Compound, Symmetry, Case, Functional, Result, lab value
C4H9NO2Se, P-1, "+1% uniaxial strain along [010], other dimensions held", HSE06+D3(BJ), theoretical minimum direct band gap 5.210 eV; hole conductivity effective mass (directional harmonic mean) 2.592 mₑ, -
Ba2HfSe4, P21/m, +2.25% shear strain between [100] and [010], GLLB-SC, theoretical minimum direct band gap 3.998 eV, -
TiS2, P63mc, -, GW (G0W0@HSE06), theoretical minimum direct band gap 1.452 eV, -
high-pressure delta-V2O5, -, -, HSE06, theoretical minimum direct band gap 2.720 eV, "V2O5 (Pmmn): smallest direct gap = 2.3 eV (powder, diffuse reflectance)"